LaFeGe3 [I4mm, #107] | r²SCAN | mass density 7.13 g/cm³ | formation energy with respect to competing phases 30 meV atom⁻¹ | cohesive energy 4.49 eV atom⁻¹ | density of states at the Fermi energy 0.32 per eV per atom
InOsO4 [I4_1md, #109], pH: 7 | a Pourbaix diagram (r2SCAN, with tabulated energies of ions and oxides) | thermodynamic driving force for aqueous decomposition at pH 7 and a potential of 1.23 V 0.18 eV atom⁻¹ | dissolved plus gaseous atom fraction on an O- and H-free basis (pH = 7, E = 1.23 V) 50 % | PBR based on oxygen-containing solid products (pH 7, 1.23 V) 0.9
Ti4N5 [I4/m, #87] | r²SCAN | atomic volume 10 A^3/atom
MnV2O5 [Cmcm, #63] | PBE | calculated smallest direct gap 0.83 eV
Fe3V2O8 [P-1, #2] | r2SCAN+U | calculated smallest direct gap 0.37 eV
PH2F3 [Cm] | r2SCAN+D4 | net magnetization 0.0 μ_B/atom
AuInO2 [R-3m, #166] | r2SCAN+rVV10 | atomic volume 15 A^3/atom
SrMg4PbSb2 [R-3m] | r²SCAN | net magnetization 0.0 μ_B/atom